optB88-vdW predicts that cubic LiPdAl2 intermetallic [Fm-3m] has a density of states within about 0.4 eV of the Fermi level of 0.222 states/eV per atom.
WC gives a vanadium-for-Mo substitution (site 1 of 3) in orthorhombic Mo5B6 (molybdenum boride) [Cmmm] (with 10% vanadium) a density of states within about 0.4 eV of the Fermi level of 0.404 states/eV per atom.
PBEsol predicts that a vanadium-for-Mo substitution in hexagonal MoCrC2 (molybdenum chromium carbide) [P63/mmc] (1 of 8 replaced) has a density of states within about 0.4 eV of the Fermi level of 0.407 states/eV per atom.
r2SCAN gives the point defect Ta_{Zr} in cubic cobalt hexafluorozirconate [Fm-3m] (1 of 4 replaced) (remark: doubtful: the cells may be in different spin or electronic states, so their differences needn't come from the stated change) a density of states within about 0.4 eV of the Fermi level of 0.280 states/eV per atom.
PBE gives germanium-IV a density of states within about 0.4 eV of the Fermi level of 0.192 states/eV per atom.
AM05 gives the point defect Hf_{Zr} in Ni3Sn-type Ni3Zr (with 25% hafnium) a density of states within about 0.4 eV of the Fermi level of 0.350 states/eV per atom.
r2SCAN gives Ge3Sn [Pmn21] a density of states within about 0.4 eV of the Fermi level of 0.052 states/eV per atom.
PBE predicts that monoclinic TaWMoP3 (tantalum tungsten molybdenum phosphide) [Cm] has a density of states within about 0.4 eV of the Fermi level of 0.443 states/eV per atom.
r2SCAN gives B substituting for C in rock-salt TaC [Fm-3m] (1 in 16) a density of states within about 0.4 eV of the Fermi level of 0.305 states/eV per atom.
LDA gives triclinic TaW2MoS8 (tantalum tungsten molybdenum sulfide) [P1] (remark: doubtful) a density of states within about 0.4 eV of the Fermi level of 0.241 states/eV per atom.
rSCAN predicts that CSnTi2 MAX phase [P63/mmc] has a density of states within about 0.4 eV of the Fermi level of 0.455 states/eV per atom.
r2SCAN gives trigonal Fe6Ge2Si3Sn [P3m1] a density of states within about 0.4 eV of the Fermi level of 0.605 states/eV per atom, a spin polarisation near the Fermi level of -16.04 % and a largest spin moment on one atom of 2.044 μB.
PW91 predicts that Sn substituting for Ge in Zr5Ge3 [P63/mcm] (16.7% Sn) has a density of states within about 0.4 eV of the Fermi level of 0.529 states/eV per atom.
LDA predicts that Pb2Cd2SeS3 [I4/mmm] has a density of states within about 0.4 eV of the Fermi level of 0.154 states/eV per atom.
PBEsol gives a neutral Ge-on-Si antisite (site 1 of 5) in W3MoGeSi7 [Pmm2] (24-atom cell) a density of states within about 0.4 eV of the Fermi level of 0.152 states/eV per atom.
PBE gives TaNb2CN2 [P3m1] a density of states within about 0.4 eV of the Fermi level of 0.393 states/eV per atom.
PBEsol predicts that hexagonal V2WC3 (vanadium tungsten carbide) [P-62c] has a density of states within about 0.4 eV of the Fermi level of 0.756 states/eV per atom.
RPBE predicts that orthorhombic copper manganese tin sulfide [Fmm2] has a density of states within about 0.4 eV of the Fermi level of 0.156 states/eV per atom, a spin polarisation near the Fermi level of 13.30 % and a largest spin moment on one atom of 4.041 μB. Measurements on Cu2MnSnS4 (I-42m) find an ordered moment of 4.28 μB (single crystal, for Mn, 2 K, single-crystal neutron diffraction).
r2SCAN predicts that trigonal CHf2N2Nb [P3m1] has a density of states within about 0.4 eV of the Fermi level of 0.278 states/eV per atom.
LDA gives trigonal CN2Ti3 [P-3m1] a density of states within about 0.4 eV of the Fermi level of 0.372 states/eV per atom.
r2SCAN gives the neutral point defect V_{Ni} in tetragonal Fe4Co3Ni intermetallic [I4/mmm] (supercell of 32 atoms) a density of states within about 0.4 eV of the Fermi level of 0.558 states/eV per atom, a spin polarisation near the Fermi level of -52.22 %, a net spin moment of the cell of 72.73 μB and a largest spin moment on one atom of 3.126 μB.
WC predicts that the point defect O_{N} (next to 3 Hf, 2 Ti and 1 Zr) in monoclinic ordered Hf0.5Zr0.25Ti0.25N [P2/m] (with 25% oxygen) has a density of states within about 0.4 eV of the Fermi level of 0.357 states/eV per atom.
r2SCAN+D3(BJ)+SOC gives the point defect W_{Ta} in monoclinic TiNb2TaC4 (titanium niobium tantalum carbide) [P2/m] (1 of 4 replaced) a density of states within about 0.4 eV of the Fermi level of 0.333 states/eV per atom.
LDA gives the neutral point defect Sn_{Ge} in trigonal ordered Si0.5Ge0.25Sn0.25 [P3m1] (supercell of 36 atoms) a density of states within about 0.4 eV of the Fermi level of 0.067 states/eV per atom.
LAK gives the neutral point defect V_{Rh} in cubic Laves phase Rh2Y (supercell of 24 atoms) a density of states within about 0.4 eV of the Fermi level of 0.665 states/eV per atom.
LDA predicts that cubic Sr2TiNbO6 (strontium titanium niobium oxide) [Fm-3m] has a density of states within about 0.4 eV of the Fermi level of 0.209 states/eV per atom.
PBE gives the point defect Ti_{Zr} in AuBe5-type Ni5Zr [F-43m] (1 of 4 replaced) (remark: doubtful) a density of states within about 0.4 eV of the Fermi level of 1.147 states/eV per atom, a spin polarisation near the Fermi level of -16.08 % and a net spin moment of the cell of 1.956 μB.
revPBE predicts that the point defect Nb_{W} in tungsten (1 of 32 replaced) has a density of states within about 0.4 eV of the Fermi level of 0.447 states/eV per atom.
AM05 gives C54 TiSi2 [Fddd] a density of states within about 0.4 eV of the Fermi level of 0.354 states/eV per atom.
r2SCAN predicts that rhombohedral YSc6N7 (yttrium scandium nitride) [R-3m] has a density of states within about 0.4 eV of the Fermi level of 0.017 states/eV per atom.
r2SCAN gives the point defect Co_{Cu} in rhombohedral copper chromium diselenide [R3m] (with 14.3% cobalt) a density of states within about 0.4 eV of the Fermi level of 0.195 states/eV per atom, a spin polarisation near the Fermi level of 48.58 %, a net spin moment of the cell of 23.08 μB and a largest spin moment on one atom of 3.214 μB.
r2SCAN+D3(BJ) predicts that the point defect B_{Si} (next to 4 Si) in tetragonal ordered Si0.5Sn0.5 [I-4m2] (with 16.7% boron) has a density of states within about 0.4 eV of the Fermi level of 0.191 states/eV per atom.